Calculated properties

formula	space group	system	theory	remark	result	observed
ZnZr2NiIn	Cmmm, orthorhombic	-	PET-OMat-S (machine-learned potential)	-	bulk modulus 107 GPa	-
SrTl	Pm-3m	+2.4% biaxial strain in the (001) plane, other dimensions held	DFT (PBE)	-	density of states within about 0.2 eV of the Fermi level 0.588 states/eV per atom; mean Fermi velocity 7.692 10⁵ m/s; energy relative to the unstrained cell 8.162 meV/atom; mean in-plane stress, positive in tension 1.370 GPa	-
Ni4TiPbO8	F-43m, cubic	-	DFT (r2SCAN)	not the ground state	formation energy -1.59 eV per atom	-
Li8S3O	Pm-3m, cubic	-	revPBE	-	calculated band gap 3.14 eV	-
La2Se2HI	Pmm2, orthorhombic	+1% biaxial strain in the (100) plane	DFT (r2SCAN)	-	calculated smallest direct gap 0.819 eV	-
SnZr2CGe2	I-4m2	-4.5% biaxial strain in the (001) plane	DFT (PBEsol)	-	density of states within about 0.2 eV of the Fermi level 0.591 states/eV per atom; energy relative to the unstrained cell 17.87 meV/atom; mean in-plane stress, positive in tension -2.373 GPa	-
Ba2BiTaO6	Pmm2, orthorhombic	-	DFT (PBE)	doubtful: it includes the strain energy of another functional's geometry	formation energy -2.45 eV per atom	-
Sc4Ga3BN8	Pm, monoclinic	-	GLLB-SC	-	hole mass (harmonic mean over directions) 1.260 m_e	-
HfSnS2Se2	-	sheet, +3% biaxial strain in its plane	DFT (PBEsol)	-	work function 6.14 eV	-
ordered Sn0.5Ge0.5O2	Cmmm, orthorhombic	at 5 GPa	SevenNet-l3i5 (machine-learned potential)	-	lowest optical phonon at the zone centre (negative if imaginary) 104.5 cm⁻¹	-
SrHF	F-43m, cubic	+1.5% biaxial strain in the (001) plane, other dimensions held	AM05	-	energy relative to the unstrained cell 2.559 meV/atom; mean in-plane stress, positive in tension 1.725 GPa	-
GaFeO3	R32	-	DFT (PBEsol)	not the ground state	largest spin moment on one atom 3.984 μB	GaFeO3 (Pc2_1n, Pna21): ordered moment 3.9 μB (for Fe, Fe1 site)
InAgO	F-43m	-	DFT (PBE)	-	lowest optical phonon at the zone centre (negative if imaginary) 94.44 cm⁻¹	-
ordered Sc0.25Ga0.5Al0.25N	Pm, monoclinic	+1% uniaxial strain along [010]	DFT (PBE)	-	volume 12.2 Å³ per atom	-
ordered MoSe0.75Te1.25	Pm, monoclinic	-	PBE+D3(BJ)	-	lattice constant a 6.221 Å; lattice constant b 3.374 Å; lattice constant c 13.13 Å; density 7.627 g/cm³; mean distance to the nearest neighbour 2.621 Å; β of the conventional cell 96.21 °	-
ordered Sc0.8In0.2N	Immm, orthorhombic	-1.5% biaxial strain in the (001) plane	DFT (r2SCAN)	-	volume 11.5 Å³ per atom	-
AgCuAuSn	F-43m, cubic	-	PET-OMat-S (machine-learned potential)	-	volume 18.1 Å³ per atom	-
MoFeGa	I4mm, tetragonal	+3.6% uniaxial strain along [001]	SevenNet-0 (machine-learned potential)	doubtful: it relaxed to a cell whose proportions differ from the given one's by over 8%	energy relative to the unstrained cell 3.899 meV/atom; uniaxial stress, positive in tension 2.596 GPa	-
C49 ZrSi2	-	-	DFT (r2SCAN)	-	volume 16.8 Å³ per atom	volume 16.71 Å³/atom (diffraction)
ordered MoS1.5Se0.5	P3m1, trigonal	-0.5% uniaxial strain along [1-100]	DFT (r2SCAN)	-	calculated band gap 0.80 eV	MoS1.5Se0.5 (alloy, P63/mmc): optical gap 1.79 eV (1 layer, photoluminescence)
ordered In0.5Ga0.5P	P-4m2, tetragonal	on the lattice of InGaAs2	PBE0	-	calculated band gap 1.63 eV	unstrained In0.5Ga0.5P (alloy, F-43m): band gap 1.85 eV (direct)
VS2	-	sheet, -3% uniaxial strain in its plane, at right angles to a shortest lattice vector	DFT-LDA	-	net magnetic moment 0.13 μB per atom	-
Eu5Si2Sb2	Cmce, orthorhombic	-	PBE+U	-	largest spin moment on one atom 6.790 μB	-
face-centered cubic Nb	-	-	DFT (PBE)	doubtful: the cell is unstable against strain in DFT	elastic constant C11 -21.22 GPa; elastic constant C12 257.5 GPa; elastic constant C44 -58.87 GPa	-